First-principles data

compound	space group	theory	remark	result	experimental value
platinum selenide PtSe2	P-3m1, No. 164	r2SCAN0	it relaxed far from the starting structure; without LO-TO splitting	highest optical phonon frequency at Γ 248 cm⁻¹	-
tetragonal BiOI	P4/nmm	revPBE+D3	-	V/N 24 Å³/atom	volume = 24.34 Å³/atom (295 K, diffraction)